{"formula": "Li8PNH2", "sg": "I-4, #82", "xc": "vdW-DF2", "compression modulus [GPa]": 36}
{"formula": "LiMgPdHg", "sg": "F-43m, #216", "xc": "PET-OMat-S (machine-learned potential)", "compression modulus [GPa]": 70}
{"formula": "ZrGeO4", "sg": "Cmmm, #65", "xc": "rigid-ion Morse (force field)", "compression modulus [GPa]": 275, "measured": "ZrGeO4 (I41/a): bulk modulus 238 GPa (high-pressure angle-dispersive powder X-ray diffraction)"}
{"formula": "Y2Sc3N5", "sg": "Immm, #71", "xc": "MACE-MPA-0 (machine-learned potential)", "compression modulus [GPa]": 187}
{"formula": "TiCoNiAl", "sg": "P4mm", "xc": "MACE-MPA-0 (machine-learned potential)", "compression modulus [GPa]": 166}
{"formula": "W2MoS3Se3", "sg": "Cm, #8", "xc": "PET-OMat-S+D3(BJ) (machine-learned potential)", "compression modulus [GPa]": 56}
{"formula": "ordered GaAl0.5In0.5O3", "sg": "Cm, #8", "xc": "MACE-MPA-0 (machine-learned potential)", "compression modulus [GPa]": 141}
{"formula": "TiTaCo8Cu2", "sg": "R3m", "xc": "MACE-MPA-0 (machine-learned potential)", "compression modulus [GPa]": 208}
{"formula": "ordered Hf0.25Zr0.25Ti0.5Ge0.5Si1.5", "sg": "C2, #5", "xc": "PET-OMat-S (machine-learned potential)", "compression modulus [GPa]": 124}
{"formula": "ordered Rb0.25Na0.75LiO", "sg": "Pm, #6", "xc": "GGA-PBEsol", "compression modulus [GPa]": 32}
{"formula": "ordered Sn0.25Si0.75", "sg": "Cm, #8", "xc": "GFN1-xTB (tight binding)", "compression modulus [GPa]": 74}
{"formula": "IrCuAl4", "sg": "R-3m", "xc": "PET-OMAD-S (machine-learned potential)", "compression modulus [GPa]": 108}